RPBE run on hexagonal W2N3(0001) (P6_3/mmc) finished: oxygen adsorption energy calculated with the RPBE functional = 0.13 eV
r2SCAN run on orthorhombic BaNiO2 (Cmcm) finished: V/N = 15.7 Å³ per atom; vs expt.: volume 15.58 Å³/atom (diffraction)
r2SCAN run on Ba6Sr2Pt3P3 (R3) finished: formation enthalpy = -1.03 eV atom⁻¹
PBE run on tetragonal VNi(1 1 0) (P4/mmm), treated as non-magnetic finished: surface energy per unit area = 2.61 J/m^2
PBEsol run on Si: the Si(001) surface with 1 N, 3 P and 2 H added, and 3 Si removed, structure f4617f finished: total energy change from the initial state = -0.37 eV
r2SCAN run on cubic K2SnWO6 (Fm-3m) finished: magnetic moment = 0.00 μ_B/atom
PBE bands corrected to HSE06 with PBE electron-phonon scattering, in energy-diffusion and device equations run on 20 µm thick 2H-BAs layer with a doping concentration of 3.7 × 10¹⁵ cm⁻³ finished: breakdown voltage (BV) = 404 V, maximum electric field at breakdown = 0.757 MV/cm
r2SCAN run on Ba3In2O5Cl2 (I4/mmm) finished: magnetic moment = 0.00 μ_B/atom